Calculated properties

| Crystal | Symmetry | Method | Result | experimental value |
|---|---|---|---|---|
| CsSrCl3 (cesium strontium chloride) | Pnma | hybrid DFT (HSE06) | calculated band gap E_g 6.63 eV | - |
| LiPd2GaO6 | C2/c | DFT (r2SCAN) | E_form -1.14 eV atom⁻¹ | - |
| GaPO4 (gallium phosphate) | C2221 | hybrid DFT (HSE06) | calculated minimum direct energy gap 6.62 eV | GaPO4 (P3121): band gap = 7.1 eV |
| CsPb2Br4Cl | I4/mcm | hybrid DFT (HSE06) | calculated band gap E_g 4.18 eV | - |
| CoF3·2H2O | C2/m | r²SCAN+rVV10 | volume 9.0 Å³ per atom | - |
| ilmenite-type calcium stannate | - | r²SCANh | calculated band gap E_g 4.72 eV | band gap = 4.4 eV (powder, optical absorption) |
| SeS (selenium monosulfide) | C2 | DFT (r2SCAN) | crystallographic density D_x 3.26 g/cm3; energy above the lowest-energy combination of other phases 27 meV/atom; cohesive energy 2.71 eV atom⁻¹ | SeS (phase not stated): density = 3.29 g/cm³ |
| CaCu2Ga | R-3m | DFT (r2SCAN) | E_form -0.29 eV atom⁻¹ | - |